Simulation summary

## WV3Se8 (Cm, #8)
LDA results
net magnetic moment μ: 0.00 Bohr magnetons per atom

## Mn6Co5Ga (Cmmm, #65)
PBEsol results
net magnetic moment μ: 1.98 Bohr magnetons per atom

## NbIrCo4 (F-43m, #216)
r²SCAN+rVV10 results
N(E) within ~0.4 eV of EF: 0.959 states/eV per atom
degree of spin polarisation around EF: -59.69 %
largest atomic spin magnetic moment: 1.943 μB

## RuIr (P-3m1), (10-10) surface, 9.4 Å film
PBEsol results
γ_surf: 3.21 J/m^2

## hR24-tungsten triboride
SevenNet-0 (machine-learned potential) results
min. optical phonon freq. at Γ (imag. as negative): 121.7 cm^-1

## TiVO4(010) slab (P21/m, #11), 5.5 Å thick film
PBEsol+SOC results
ionization potential: 4.85 eV

## HfZrTa2Si2, (100) thin film, with a thickness of about 8 Å
HISS results
N(E) within ~0.2 eV of EF: 0.621 states/eV per atom

## Sc3CoAl3Sn2(10-10) slab (P-62m, #189), 12.0 Å thick film
r2SCAN results
N(E) within ~0.2 eV of EF: 0.525 states/eV per atom

## Ba3Ti2MnO9 (P-3m1, #164)
HSE06 results
computed electronic band gap: 2.89 eV

## Y3NiIn2Ga3 (P-62m)
PBEsol results
min. optical phonon freq. at Γ (imag. as negative): 85.86 cm^-1

## InSbSSe2 (P3m1, #156), ultrathin sheet, 1-layer slab
rVV10 results
remark: doubtful
electron affinity χ: 4.78 eV

## Ta5Nb2C7 (R-3m, #166)
MACE-MPA-0 (machine-learned potential) results
elastic constant C44: 233.8 GPa
Poisson's ratio (Hill): 0.266

## LaGa4Al(110) slab (Cmcm, #63), 12.9 Å thick film
r2SCAN results
mean NN distance: 2.671 Å
geometric slab thickness excluding atomic radii: 11.47 Å
shortest interatomic distance: 2.509 Å

## CaF2 (Pnma), neutral F interstitial, 48-atom cell
PBEsol results
net magnetic moment of the simulation cell (spin only): 1 μB
largest atomic spin magnetic moment: 0.447 μB

## RbLiWO4 (I-4)
r²SCAN+D3(BJ) results
effective mass of electrons: 0.71 m₀

## Ba2Mg4Sn3Ge (P-4m2, #115), neutral v_{Sn} (4-fold site), 30 atoms per supercell, pure elements as reference
r²SCAN+rVV10 results
remark: doubtful: it includes the strain energy of another functional's geometry
ΔEf: 0.90 eV

## NiIn3 (P42/mnm)
SevenNet-0 (machine-learned potential) results
remark: without LO-TO splitting
highest-frequency Γ mode without LO–TO splitting: 192 cm^-1

## La3NiInS7 (P63)
r²SCAN+rVV10 results
remark: not the ground state
largest atomic spin magnetic moment: 1.421 μB

## majindeite (Mg2Mo3O8), Ag_{Mg} (6-fold site), 1/4 substitution
r2SCAN results
remark: doubtful: a label or description may not fit the structure that was computed
a-axis length: 5.756 Å
lattice parameter c: 10.78 Å
average distance from the impurity site to the 6 nearest atoms: 2.379 Å
relative change in mean atomic volume: 4.375 %

## Nb2TaMo2W4 (C2/m, #12)
r2SCAN results
computed electronic band gap: 0.00 eV

## Cd4PdPtCu6 (R-3m, #166)
PET-OMat-S (machine-learned potential) results
elastic constant C44: 31.54 GPa
highest zone-center phonon frequency of the computed cell: 286.1 cm^-1
Poisson's ratio (Hill): 0.351
polycrystalline longitudinal sound velocity: 3.985 km/s
transverse wave speed cT in a polycrystalline solid: 1.911 km/s
Debye temperature from elastic constants: 256.0 K

## Cu7Al3(100) slab (C2/m, #12), 6.4 Å thick film
HSE06 results
computed electronic band gap: 0.00 eV

## Ca3Mg5C16 (Fmmm, #69)
PET-OMAD-S (machine-learned potential) results
remark: doubtful: the cell and its end members may not have kept one structure
formation energy referenced to the P42/mnm phases of MgC2 and CaC2: 13.98 meV/atom

## In7Sn5 (Pmm2), Al substituting for Sn (next to 6 In and 6 Sn), 6.67% Al
HSE06 results
N(E) within ~0.4 eV of EF: 0.426 states/eV per atom

## Pd3Ge4 (R-3m, #166), Zn_{Pd} (next to 7 Ge and 1 Pd), 1/12 substitution
r2SCAN results
N(E) within ~0.4 eV of EF: 0.370 states/eV per atom

## Ba2Al3 (P-1), neutral Al vacancy (site 2 of 2), 30-atom cell, Ba-rich
BLYP results
remark: doubtful: it includes the strain energy of another functional's geometry
ΔEf: 0.00 eV

## TiPdNiSn (F-43m), (110) surface, 11.0 Å film
PBEsol results
γ_surf: 1.51 J/m^2

## ZrMn6Ge6 (P6/mmm), (10-11) surface, 7.7 Å film
r2SCAN results
remark: doubtful
γ_surf: 1.44 J/m^2

## wurtzite CdSe (P63mc)
r2SCAN results
elastic constant C44: 12.84 GPa
Poisson's ratio (Hill): 0.370
polycrystalline longitudinal sound velocity: 3.612 km/s
transverse wave speed cT in a polycrystalline solid: 1.643 km/s
Debye temperature from elastic constants: 179.6 K
experiment: C44 = 13.4 GPa, Poisson's ratio = 0.37, longitudinal speed of sound = 3.86 km/s (300 K), transverse speed of sound = 1540 m/s (hexagonal, class 6mm, piezoelectrically stiffened shear mode v4D), Debye temperature = 182 K

## MgV2O4 (P3m1), Ti substituting for V (site 6 of 6), 1 in 12
r2SCAN results
substitution energy: -1.68 eV

## Ag3Cu (R-3m)
EAM (force field) results
polycrystalline shear modulus in the Voigt-Reuss-Hill approximation: 36.69 GPa
modulus of elasticity (Hill average): 99.67 GPa
elastic constant C11: 181.4 GPa
elastic constant C12: 91.57 GPa
elastic constant C13: 81.44 GPa
elastic constant C33: 185.0 GPa

## BaZn2Bi2(100) slab (I4/mmm, #139), 10.0 Å thick film
BLYP results
electron work function: 3.15 eV